Calculated properties

Calculations on PdIn6 (space group P4/mmm) with SevenNet-l3i5 (machine-learned potential) yield a ΔEf of -0.2 eV/atom.
Calculations on tetragonal V₇Rh (space group I4/mmm) (ε_biax = -3% in the (001) plane) with MACE-MPA-0 (machine-learned potential) yield a volume of 13 Å³ per atom.
With HSEsol, we obtain for monoclinic ZnCuAg₃ (space group Cm) a DOS near EF (about ±0.4 eV) of 0.227 states/eV per atom.
With PET-OMAD-S (machine-learned potential), we obtain for monoclinic AlGaSSe₂ (space group Cm) (Cm configuration, 57% heteroatomic pairs) a ΔEf of -0.7 eV/atom.
With GGA-PBEsol, we obtain for Mg3CrN4 (space group C2/m) (remark: doubtful) a hole effective mass (harmonic mean over directions) of 1.179 m₀.
Calculations on trigonal Cd₅ZnSe₄Te₂ (space group P3m1) with GGA-PBEsol yield a unit cell dimension a of 4.339 Å, a unit cell dimension c of 21.47 Å, a crystal density of 5.685 g/cm^3 and an average nearest-neighbour interatomic distance of 2.631 Å.
With HSE, we obtain for cubic HfAuCu₄ (space group F4̄3m) (remark: doubtful: it includes the strain energy of another functional's geometry) a ΔEf of -0.2 eV/atom.
With r2SCAN+rVV10, we obtain for D022 Pd₃In a reflectance at 589 nm of 62.75 %, an index of refraction n for 589 nm light of 2.434, an optical constant k at λ = 589 nm of 3.787, an index of refraction n for 193 nm light of 1.324 and an optical constant k at λ = 193 nm of 1.428.
With GGA-PBEsol, we obtain for orthorhombic YGe₃ (space group Cmcm) (ε_biax = +1% in the (100) plane) a DOS near EF (about ±0.2 eV) of 0.318 states/eV per atom, an energy relative to the unstrained structure of 1.892 meV atom⁻¹ and a mean biaxial stress (tension positive) of 1.503 GPa.
Calculations on ZrRu2N (space group P4/nmm) (on the lattice of ZrNb2N) with HSE12s yield a computed VBM–CBM gap of 0.0 eV.
Calculations on Ru3GaGe2 (space group P63/mmc) with HSEsol yield a computed VBM–CBM gap of 0.0 eV.
Calculations on trigonal Zr₃TaIn₂C₂ (space group P3m1) with r²SCAN yield a ΔEf of -0.8 eV/atom.
With optB88-vdW, we obtain for orthorhombic Ti₃Ag₃Au (space group Cmcm) (Cmcm configuration, 56% heteroatomic pairs) (remark: doubtful: it includes the strain energy of another functional's geometry) a ΔEf of -0.1 eV/atom.
With LDA, we obtain for cubic KBaTa₂O₆ (space group Fm3̄m) a DOS near EF (about ±0.2 eV) of 0.157 states/eV per atom.
With optB86b-vdW, we obtain for orthorhombic Rh₅RuAl₆ (space group Cmmm) a DOS near EF (about ±0.4 eV) of 0.180 states/eV per atom.
With HISS, we obtain for tetragonal WCr₂PtC (space group P4/mmm) a DOS near EF (about ±0.4 eV) of 0.326 states/eV per atom and a largest on-site spin moment of 2.516 Bohr magnetons.
With HSE12s, we obtain for hexagonal LaFCl₂ (space group P6₃/mmc) (ε_biax = -1.6% in the (0001) plane) a computed VBM–CBM gap of 6.2 eV.
With vdW-DF2, we obtain for orthorhombic Li₄FeAs₂ (space group Immm) a DOS near EF (about ±0.2 eV) of 0.534 states/eV per atom, a spin polarisation of the electronic states near the Fermi level of -30.45 % and a largest on-site spin moment of 2.726 Bohr magnetons.
With PET-OMat-S (machine-learned potential), we obtain for tetragonal Pb₂MnNSb (space group P4/mmm) (remark: not the ground state) a volume of 23 Å³ per atom.
With rev-vdW-DF2, we obtain for GeSb2SeTe3 (space group Pm) a unit cell dimension a of 7.285 Å, a b of 4.219 Å, a unit cell dimension c of 13.85 Å, a crystal density of 6.168 g/cm^3, an average nearest-neighbour interatomic distance of 2.926 Å and a cell angle beta (conventional cell) of 100.3 deg.
With LDA (VWN), we obtain for monoclinic Co₃PtNi₂ (space group P2/m) a DOS near EF (about ±0.2 eV) of 1.196 states/eV per atom, a spin polarisation of the electronic states near the Fermi level of -69.76 % and a largest on-site spin moment of 1.746 Bohr magnetons.
With optB86b-vdW, we obtain for tetragonal Mg₂Pt₉Ni (space group P4/mmm) a computed VBM–CBM gap of 0.0 eV.
Calculations on rhombohedral Au₃VS₃Te (space group R3m) with PBEsol+DMFT yield a computed VBM–CBM gap of 0.4 eV.
With r2SCAN+rVV10, we obtain for ScNi5 (space group P6/mmm) (+2.25% shear strain between [1-100] and [11-20]) a DOS near EF (about ±0.2 eV) of 0.727 states/eV per atom, a spin polarisation of the electronic states near the Fermi level of -50.94 % and a largest on-site spin moment of 0.474 Bohr magnetons.
With v2-sregTM, we obtain for Mn2Al3Ga3 (space group C222) (+2.4% biaxial strain in the (001) plane) a magnetization M of 0.5 μB per atom.
Calculations on orthorhombic CaMgF₄ (space group Cmcm) with MS-B86bl yield a computed VBM–CBM gap of 6.8 eV.
With GGA-PBEsol, we obtain for VPd4Au3 (space group Fmmm) a DOS near EF (about ±0.4 eV) of 0.778 states/eV per atom and a largest on-site spin moment of 1.312 Bohr magnetons.
Calculations on tetragonal Cu₂CdHfSe₄ (space group I4̄2m) (+1% axial strain in the [001] direction) with HSE yield a mean transverse normal strain of -0.394 %.
With HSE, we obtain for tetragonal SrCuSF (space group P4/nmm) a computed direct band gap of 2.841 eV and an optical transition energy (median) of 7.723 eV. In the lab, it shows a band gap of 3.1 eV.
With GGA-PBEsol, we obtain for monoclinic TiV₆Mn₂ (space group C2/m) a K0 of 209 GPa.
With LDA, we obtain for rhombohedral KRuO₃ (space group R3̄) (ε_biax = +4.5% in the (0001) plane) (remark: doubtful: the average over energy may be far from the value at the Fermi level itself, and can even change the other way) a DOS near EF (about ±0.2 eV) of 0.539 states/eV per atom.
Calculations on As2Te5 (space group C2/m) with HSE06+D3(BJ) yield a DOS near EF (about ±0.2 eV) of 0.051 states/eV per atom.